DFT results

[r2SCAN meta-GGA] Cs2Y2S3Te (P3m1), -3% biaxial strain in the (0001) plane: static dielectric constant = 11.6
[r²SCAN+D3(BJ)-ATM] anatase TiO₂ (I4₁/amd) (remark: doubtful: the differences between the cells may be largely numerical noise or rounding): static dielectric constant = 45.3; vs expt.: static permittivity = 31 (anatase, average over directions)
[DFT (PBEsol)] CaCu₂SiS₄ (I4̄2m), [100] axis strained by +1.6%, remaining dimensions unchanged: static dielectric constant = 10.9
[r²SCAN+D3(BJ)] MgCdSSe (Pmc2₁): static dielectric constant = 7.7
[r2SCAN meta-GGA] Zn₃SSeTe (Cm), shear strain of +3.38% between the [001] and [010] directions: static dielectric constant = 9.8
[DFT (PBEsol)] CsKRb₃F₅ (Cm): static dielectric constant = 7.8
[r2SCAN meta-GGA] Cs₂CaCd₂Se₄ (C2/m), -3% biaxial strain parallel to (010), zero out-of-plane strain: static dielectric constant = 9.5
[DFT (PBEsol)] SrBi2SnO6 (R3), at 4 GPa: static dielectric constant = 31.5
[DFT (PBEsol)] YNaS₂ (P2/m): static dielectric constant = 13.7
[r2SCAN meta-GGA] Ca₃Zn₃BiSb₂H₃ (R3): static dielectric constant = 22.2
[DFT (PBEsol)] ScCu₂YO₄ (P3̄m1): static dielectric constant = 13.8
[DFT (PBEsol)] RbLiCdS₂ (I4̄m2): static dielectric constant = 11.1
[r2SCAN meta-GGA] TlPF4 (C2): static dielectric constant = 14.8
[DFT (PBEsol)] LuHfNbO6 (P-31c): static dielectric constant = 30.5
[DFT (PBEsol)] Sr₂TaNbF₁₄ (Pm), (001)-plane biaxial strain: -0.75%: static dielectric constant = 9.5
[DFT (PBEsol)] ZnSc₂SeS₃ (Cm): static dielectric constant = 9.5
[DFT (PBEsol)] Be2Cd2SeS3 (Pm): static dielectric constant = 9.3
[DFT (PBEsol)] GeSi₅ (Imm2) (remark: doubtful): static dielectric constant = 13.9
[r2SCAN meta-GGA] SrGaInS₄ (P4/nbm): static dielectric constant = 11.0
[DFT (PBEsol)] Sr₄SeS₃ (Cmmm): static dielectric constant = 11.6
[r2SCAN meta-GGA] Ag2B2TeS2Se (C2), +3.6% biaxial strain in the (001) plane: static dielectric constant = 11.6
[DFT (PBEsol)] RbPbH2 (C2): static dielectric constant = 6.5
[r²SCAN+D3(BJ)] CaS₃ (P4̄2₁m): static dielectric constant = 18.3
[DFT (PBEsol)] Al₂Se₅ (I4/m), under uniaxial strain of +1% in the [100] direction: static dielectric constant = 19.8
[DFT (PBEsol)] Li₂HgSiS₃Se (Cm): static dielectric constant = 10.6
[r²SCAN+D3(BJ)-ATM] Ca₂SnF₈ (C2/m): static dielectric constant = 7.0
[DFT (PBEsol)] FrNa₂AsS₄ (I4̄2m), +2.25% biaxial strain parallel to (100), zero out-of-plane strain: static dielectric constant = 7.8
[r2SCAN meta-GGA] spinel ZnGa₂O₄ (Fd3̄m), under uniaxial strain of -0.5% in the [111] direction: static dielectric constant = 10.5; vs expt.: unstrained ZnGa2O4 (Fd-3m): static permittivity = 10.5 (microwave Hakki-Coleman resonator)
[DFT (PBEsol)] Mg₂CdZnSe₄ (Cm), (001)-plane biaxial strain: -0.8%: static dielectric constant = 8.7
[r2SCAN meta-GGA] NaCd₂InSe₃S (Cm): static dielectric constant = 8.7
[DFT (PBEsol)] rock salt CaO, (111)-plane biaxial strain: +0.8%: static dielectric constant = 16.3; vs expt.: unstrained CaO (Fm-3m): static permittivity = 11.8 (283 K, at 2 MHz)
[BLYP] LiBSe2 (I-42d), at 1.5 GPa: static dielectric constant = 8.1